Na2ZnGeCl6 (R3, rhombohedral)
functional: vdW-DF3-opt1
CBM effective mass: 0.83 m_0

SbRh3 (Pm-3m, cubic), (001) plane strained biaxially by +1.2%
functional: PBEsol+SOC
remark: without LO-TO splitting
highest optical phonon frequency at Γ: 232 cm-1

NaBa4CuC2O10 (I-42m, tetragonal), under 3 GPa
functional: PET-OMAD-S (machine-learned potential)
cell volume per atom: 13.8 Å³ per atom

Cd2Hg2ZnS5 (I-4m2, tetragonal), (001) plane strained biaxially by -0.5%
functional: HSE
computed lowest direct bandgap: 1.476 eV
ΔE vs. the undeformed cell: 0.215 meV/atom
average in-plane normal stress (+ tensile, − compressive): -0.283 GPa

TaW3Ni2 (Fmm2, orthorhombic)
functional: HSE
cell volume per atom: 14.3 Å³ per atom

MgMo2Pt3 (P4/mmm, tetragonal)
functional: GGA-PBEsol
ρλ along the c-axis: 10.39 10⁻¹⁶ Ω m²
Hill-averaged Poisson ratio: 0.265
polycrystalline longitudinal sound velocity: 5.125 km/s
aggregate shear-wave velocity V_S: 2.897 km/s
Debye temperature (elastic): 388.5 K

Ba3MoO6 (R-3)
functional: GGA-PBEsol
computed lowest direct bandgap: 2.505 eV

CdMg4STe4 (Imm2, orthorhombic)
functional: HSE12
computed VBM–CBM gap: 2.79 eV

sanmartinite (ZnWO4)
functional: r2SCAN+D3(BJ)
computed lowest direct bandgap: 3.359 eV

InGaAl3As5 (Imm2, orthorhombic)
functional: B1WC
computed lowest direct bandgap: 1.816 eV

Ba3PdAs4 (Immm, orthorhombic)
functional: HSE
remark: doubtful
computed lowest direct bandgap: 0.392 eV

Ta2Nb2CN (Pm, monoclinic)
functional: PET-OMAD-S (machine-learned potential)
formation energy per atom: -0.80 eV per atom

CdHfN2 (I-42d, tetragonal)
functional: GGA-PBEsol
formation energy per atom: -0.80 eV per atom

BeS (P-3m1, trigonal), keeping the BeSe lattice
functional: HSE06+D3
computed lowest direct bandgap: 5.559 eV

CaIr2SiP (I4mm, tetragonal)
functional: PET-OMat-S (machine-learned potential)
C44: 77.39 GPa
Hill-averaged Poisson ratio: 0.243
polycrystalline longitudinal sound velocity: 5.258 km/s
aggregate shear-wave velocity V_S: 3.063 km/s
Debye temperature (elastic): 398.1 K

Cs2AgBiBr6 (Fm-3m, cubic)
functional: LDA
computed lowest direct bandgap: 2.142 eV
observed: Cs2AgBiBr6 (Fm-3m): smallest direct gap 2.5 eV (film, optical absorption)